Calculated properties

- Ba₂Cu₂CoO₂S₂ in I4/mmm, #139, at 6 GPa: DFT-PBEsol lattice constant a 3.795 Å, lattice constant c 19.23 Å, density 6.678 g/cm³, mean distance to the nearest neighbour 2.263 Å, shortest distance from O to its first shell of neighbours 1.898 Å, longest distance from O to its first shell of neighbours 1.898 Å; vs measured: Ba2Cu2CoO2S2 (I4/mmm) at ambient pressure: a = 4.064, c = 18.887 Å (298 K, time-of-flight neutron powder diffraction)
- Cd2InN in R-3m: DFT (LDA) density of states within about 0.2 eV of the Fermi level 0.397 states/eV per atom, mean Fermi velocity 5.116 10⁵ m/s
- NaCd₂AlS₄ in I4̄2m, #121, keeping the NaMg₂AlS₄ lattice: DFT-PBEsol (remark: without LO-TO splitting) top optical phonon 466 cm-1
- Ca₂PdAl₃ in R3̄m, #166: rev-vdW-DF2 volume 20 Å³/atom
- AgCu5Sn2 in Amm2: optB86b-vdW (remark: doubtful) density of states within about 0.2 eV of the Fermi level 0.281 states/eV per atom
- FrRbK₂OCl₂ in I4mm, #107: SCAN+rVV10 energy of formation -1.8 eV/atom
- ScAuS₂ in P3m1, #156: AM05 mean electron mass 0.82 m_e
- V₂BC in Amm2, #38: DFT-r2SCAN (remark: without LO-TO splitting) top optical phonon 667 cm-1
- LaYMo₂N₆ in Pm, #6, [001] axis strained by +2.4%, remaining dimensions unchanged: mTASK calculated smallest direct gap 1.763 eV
- InGa₄AlP₆ in P3m1, #156: DFT-PBEsol hole mass (harmonic mean over directions) 0.294 m_e, shear modulus (Hill average) 46.77 GPa, Young's modulus (Hill average) 117.7 GPa, elastic constant C11 150.5 GPa, elastic constant C12 49.01 GPa
- Cd₂Pb₂S₃Te in R3m, #160: PET-OMAD-S+D3(BJ) (machine-learned potential) (remark: without LO-TO splitting) top optical phonon 283 cm-1
- MgZnPb₂Br₈ in C2/m, #12, uniaxial strain ∥ [010]: -1.5%: r²SCAN+rVV10 calculated smallest direct gap 3.349 eV